## TiGeSi$_{2}$O$_{8}$ in P3m1, #156
revTPSS results
remark: doubtful
mean electron mass: 4.71 m_e

## AgAu$_{3}$O$_{2}$ in R$\bar{3}$m, #166, under biaxial strain of +1.5% in the (0001) plane, other dimensions fixed
DFT (PBEsol) results
computed smallest direct gap: 1.109 eV

## HfTa2MoC4 in R3m, -3% uniaxial strain along [1-100]
DFT (PBEsol) results
volume: 10.9 Å³/atom

## Zn7S4Se3 in R3m, R3m order with 29% unlike pairs
DFT (PBE) results
remark: doubtful: it includes the strain energy of another functional's geometry
energy of formation: -0.74 eV/atom

## LiV$_{2}$O$_{2}$F$_{3}$ in Cc, #9
PBE+U results
volume: 11.4 Å³/atom

## CuCo$_{4}$InS$_{8}$ in F$\bar{4}$3m, #216, under an applied pressure of 4 GPa
mBJ results
computed smallest direct gap: 1.495 eV

## CdGeN$_{2}$ in R3m, #160, under biaxial strain of +2% in the (0001) plane, other dimensions fixed
PET-OMAD-S (machine-learned potential) results
energy relative to the unstrained cell: 8.206 meV/atom
mean in-plane stress, positive in tension: 4.714 GPa

## MgSn$_{7}$O$_{8}$ in I4mm, #107
MACE-MPA-0+D3(BJ) (machine-learned potential) results
volume: 17.9 Å³/atom

## ferroelectric orthorhombic HfO$_{2}$
MACE-MPA-0 (machine-learned potential) results
energy relative to the P21/c structure: 24.62 meV/atom

## MgCo$_{6}$Ge$_{6}$ in P6/mmm, #191
r2SCAN meta-GGA results
density of states within about 0.4 eV of the Fermi level: 0.442 states/eV per atom

## FeNi5 in P-3m1, +2.4% uniaxial strain along [0001], other dimensions held
EAM (force field) results
energy relative to the unstrained cell: 6.033 meV/atom
uniaxial stress, positive in tension: 6.997 GPa

## anti-rutile Ti$_{2}$N, uniaxial strain ε = +3% along [100]
DFT (PBE) results
lowest optical phonon at the zone centre (negative if imaginary): 92.94 cm⁻¹

## ordered Hf$_{0.5}$Zr$_{0.5}$Se$_{2}$, isolated sheet, +3% uniaxial strain along the shortest lattice vector, other dimensions fixed
DFT-LDA results
hole mass (harmonic mean over directions): 0.152 m_e
energy relative to the unstrained cell: 7.428 meV/atom
uniaxial stress, positive in tension: 2.056 N/m

## Ba$_{2}$LaNbSe$_{6}$ in C2/m, #12
DFT (PBE) results
mean electron mass: 0.42 m_e

## ordered WSnS$_{0.5}$Se$_{3.5}$ in Pm, #6
PBE+D3(BJ) results
density: 6.599 g/cm³
mean distance to the nearest neighbour: 2.545 Å
lattice constant a: 5.586 Å
lattice constant b: 3.504 Å
lattice constant c: 15.34 Å
β of the conventional cell: 94.22 °

## CdSnS$_{2}$ in P$\bar{6}$m2, #187
r2SCAN+rVV10 results
remark: doubtful: it includes the strain energy of another functional's geometry
energy of formation: -0.37 eV/atom

## ordered Mg$_{0.5}$Zn$_{0.5}$S$_{0.5}$Se$_{0.5}$ in P3m1, #156
HSE06+D3(BJ) results
computed smallest direct gap: 2.949 eV

## Cu2Br3I in P-6m2
DFT-LDA results
computed band gap: 0.00 eV

## LiBeAs in P4/nmm, #129, +0.75% equibiaxial strain in (110)
DFT (PBE) results
lattice constant a: 3.749 Å
lattice constant c: 6.245 Å
density: 3.439 g/cm³
mean distance to the nearest neighbour: 2.453 Å
shortest distance from Li to its first shell of neighbours: 2.686 Å
longest distance from Li to its first shell of neighbours: 2.863 Å
observed: unstrained LiBeAs (P4/nmm): a = 3.749, c = 6.219 Å (X-ray diffraction); unstrained LiBeAs (ZrSiS type, P4/nmm): density = 3.41 g/cm³ (single crystal)

## ZrSnSe$_{4}$ in P2/m, #10
DFT (PBE) results
remark: doubtful: it includes the strain energy of another functional's geometry
energy of formation: -0.78 eV/atom

## ordered Sc$_{0.25}$Ga$_{0.25}$Al$_{0.5}$N in Pm, #6
DFT (PBEsol) results
transverse speed of sound in a polycrystal: 4.489 km/s
elastic Debye temperature: 660.4 K

## FeO in Fm$\bar{3}$m, #225, +4.5% strain along [111], no Poisson relaxation
DFT (PBEsol) results
mean distance to the nearest neighbour: 2.157 Å
shortest distance from Fe to its first shell of neighbours: 2.157 Å
longest distance from Fe to its first shell of neighbours: 2.157 Å

## Au in Fm$\bar{3}$m, #225
LAK results
volume: 19.3 Å³/atom
observed: volume = 16.88 Å³/atom (293 K, diffraction)

## ordered MgIn$_{0.5}$Al$_{1.5}$O$_{4}$ in R$\bar{3}$m, #166
DFT (PBEsol) results
remark: without LO-TO splitting
top optical phonon: 690 cm-1